[PBEsol] tetragonal TaWPd2 (P4mm, tetragonal): volume = 16 Å³/atom
[r2SCAN] orthorhombic Ca2HfOS3 (Immm, orthorhombic): hole mass (harmonic mean over directions) = 0.558 m_e
[HSE06] rhombohedral HfSeH2 (R3m, rhombohedral), biaxially strained by -2.25% in the (0001) plane: lattice constant a = 3.395 Å, lattice constant c = 13.79 Å, density = 9.391 g/cm³, mean distance to the nearest neighbour = 2.141 Å, shortest distance from Se to its first shell of neighbours = 2.582 Å, longest distance from Se to its first shell of neighbours = 3.161 Å
[PBEsol] tetragonal Sc3CuAl2 (P4/mmm, tetragonal): volume = 18 Å³/atom
[r2SCAN+SOC] tetragonal Co2RuSi2 (I4/mmm, tetragonal), biaxially strained by -1% in the (001) plane: density of states within about 0.2 eV of the Fermi level = 1.121 states/eV per atom
[LDA] monoclinic CaCu2Sn2 (C2/m, monoclinic): volume = 20 Å³/atom
[HSE06] tetragonal AgBiF4 (I41/amd, tetragonal), biaxially strained by +0.8% in the (001) plane: volume = 16 Å³/atom
[PBEsol] α-silver gallate (R-3m, rhombohedral): volume = 12 Å³/atom [experiment: AgGaO2 (Pna21): volume 13.59 Å³/atom (293 K, diffraction)]
[WC] tetragonal WCuAl4 (P4/mmm, tetragonal): density of states within about 0.2 eV of the Fermi level = 0.413 states/eV per atom
[LDA] tetragonal ordered Hf0.75Zr0.25O2 (P-4m2, tetragonal), biaxially strained by -1.5% in the (100) plane: energy relative to the unstrained cell = 5.644 meV/atom, mean in-plane stress, positive in tension = -5.733 GPa
[optPBE-vdW] In4AsBi3 (R3m), on the lattice of Ga4AsBi3: density of states within about 0.2 eV of the Fermi level = 0.085 states/eV per atom
[r2SCAN] In2AlGaN3P (Cm): lowest optical phonon at the zone centre (negative if imaginary) = 66.97 cm⁻¹
[HSE06] orthorhombic Ga3AlAs2Sb2 (Pmm2, orthorhombic), fixed Ga3AlP2Sb2 cell: calculated band gap = 0.9 eV
[HSE06] tetragonal Ti2Ir2BiSb (P-4m2, tetragonal): calculated smallest direct gap = 1.670 eV
[rev-vdW-DF2] LaYLuF3Br6 (Cm): formation energy = -2.8 eV/atom
[r2SCAN] Ni3Sn-type La3Al (P63/mmc, hexagonal): formation energy = -0.3 eV/atom